## cubic CaO3Sn
MACE-MPA-0 (machine-learned potential) results
volume: 13.5 Å³/atom
observed: volume 10.97 Å³/atom (diffraction)

## C2N3Nb5 (space group R-3m), (10-10) biaxial strain, ε = +0.5%
PET-MAD-S 1.6 (machine-learned potential) results
volume: 11.2 Å³/atom

## Ce2O6PbSn (space group R3), (0001) biaxial strain, ε = +2%
PBEsol results
volume: 16.6 Å³/atom

## MnTe (space group P6_3/mmc), (0001) biaxial strain, ε = -0.5%
PBE results
volume: 24.1 Å³/atom
observed: unstrained MnTe (Fm-3m): volume 26.73 Å³/atom (diffraction)

## Nb3S4 (space group P6_3/m)
r2SCAN+SOC results
volume: 19.5 Å³/atom

## B2 TiRh (space group Pm-3m)
revTPSS results
volume: 14.6 Å³/atom
observed: TiRh (P4/mmm): volume 14.60 Å³/atom (diffraction)

## Mo2N3Zr (space group P-6m2)
PET-MAD-S 1.6 (machine-learned potential) results
volume: 10.6 Å³/atom

## CuPt-ordered Ga0.5Al0.5As, +1.2% axial strain in the [0001] direction
GFN1-xTB (tight binding) results
volume: 23.0 Å³/atom

## zinc-blende Si0.5Ge0.5
PW91 results
volume: 22.1 Å³/atom

## Al2NP (space group R3m)
PET-OMat-S (machine-learned potential) results
volume: 15.2 Å³/atom

## Ni3Al4 (space group C2/m)
PET-OMAD-S (machine-learned potential) results
volume: 14.1 Å³/atom

## half-Heusler BiPdY
SevenNet-l3i5 (machine-learned potential) results
volume: 25.5 Å³/atom

## cubic perovskite F3KNi (space group Pm-3m)
PBE results
remark: not the ground state
volume: 13.5 Å³/atom

## Nb3O8Ru (space group Immm)
MACE-MPA-0 (machine-learned potential) results
volume: 11.9 Å³/atom

## BiIn2Sb (space group P4mm), (110) biaxial strain, ε = -2.4%
LDA results
volume: 27.7 Å³/atom

## C3GeSi3Sn (space group C2)
SCAN results
volume: 13.8 Å³/atom